Computed values

In2GaAlP4 in P3m1, at 8 GPa
functional: HSE06
computed lowest direct bandgap: 1.774 eV

Ba$_2$La$_2$O$_2$S$_3$ in C2/m, No. 12, lattice parameters set to Sr$_2$La$_2$O$_2$S$_3$ values
functional: HISS
computed lowest direct bandgap: 3.702 eV

monoclinic Ga2S3 in Cc, at 8 GPa
functional: HSE06
computed lowest direct bandgap: 3.286 eV
lab value: Ga2S3 (Cc) at ambient pressure: band gap 3.2 eV

CsAcSe2 in P63/mmc, +1.6% biaxial strain in the (11-20) plane, other dimensions held
functional: r2SCAN
computed lowest direct bandgap: 3.019 eV

Ba$_2$CdO$_3$ in P$\bar{3}$m1, No. 164
functional: LDA
computed lowest direct bandgap: 2.194 eV

CaCd$_2$ZnTe$_4$ in R3m, No. 160
functional: PBE0
computed lowest direct bandgap: 2.457 eV

Te2Se in P63mc
functional: DSH
computed lowest direct bandgap: 0.860 eV

InAl$_2$PAs$_2$ in Imm2, No. 44
functional: DSH
computed lowest direct bandgap: 2.420 eV

monoclinic AsFCl2 in Cm
functional: DD-RSH-CAM
computed lowest direct bandgap: 6.419 eV

HgZn$_3$S$_4$ in Cm, No. 8, pressure: 2 GPa
functional: LDA
computed lowest direct bandgap: 1.398 eV

B$_2$PSb in P$\bar{4}$m2, No. 115, lattice parameters set to B$_2$PAs values
functional: TM
computed lowest direct bandgap: 0.600 eV

Ga$_2$AlN$_3$ in I$\bar{4}$m2, No. 119, -2.25% biaxial strain parallel to (110)
functional: HSE06
computed lowest direct bandgap: 3.851 eV
lab value: Ga2AlN3 (alloy, P63mc): band gap 4.09 eV (film, photoluminescence peak)

LaHgAsO in P4/nmm, No. 129
functional: DD-RSH-CAM
computed lowest direct bandgap: 0.981 eV

CdMg$_4$O$_5$ in I$\bar{4}$m2, No. 119
functional: GW (G₀W₀@HSE06)
computed lowest direct bandgap: 4.151 eV

Cu$_2$SnTe$_3$ in Imm2, No. 44, -0.8% biaxial strain parallel to (001)
functional: HSE12s
remark: doubtful
computed lowest direct bandgap: 0.419 eV

GaBNAs in P$\bar{6}$m2, No. 187, +1% biaxial strain parallel to (0001)
functional: GW (G₀W₀@r²SCAN)
computed lowest direct bandgap: 0.615 eV